Simulation summary

* PtCoSi2 (space group Pmn21): WC V/N 13 Å3/atom
* Fe2Co (space group R32): SCAN calculated bandgap energy 0.0 eV
* TiMoNb3Ru5 (space group Pm): DFT (PBE) V/N 16 Å3/atom
* manganese dioxide (space group Pa-3), ferromagnetically ordered: DFT (PBEsol) mean density of states in a window of roughly ±0.4 eV centred on E_F 0.333 states/eV per atom, spin polarization near the Fermi level 21.33 %, largest atomic spin magnetic moment 2.783 μ_B [experiment: MnO2 (P42/mnm): ordered moment = 2.34 μB (for Mn)]
* Hf2ZrSe6, sheet, +1.5% biaxial strain in its plane: DFT (PBEsol) E_vac − E_CBM 5.1 eV
* Pt2Si3 (space group P63/mmc): DFT (PBEsol) mean density of states in a window of roughly ±0.2 eV centred on E_F 0.290 states/eV per atom
* MgBrI (space group P3m1): GLLB-SC calculated bandgap energy 5.7 eV
* ordered Ge0.8Si0.2 (space group Imma), (010) biaxial strain, ε = -1.5%: DFT (PBE) V/N 23 Å3/atom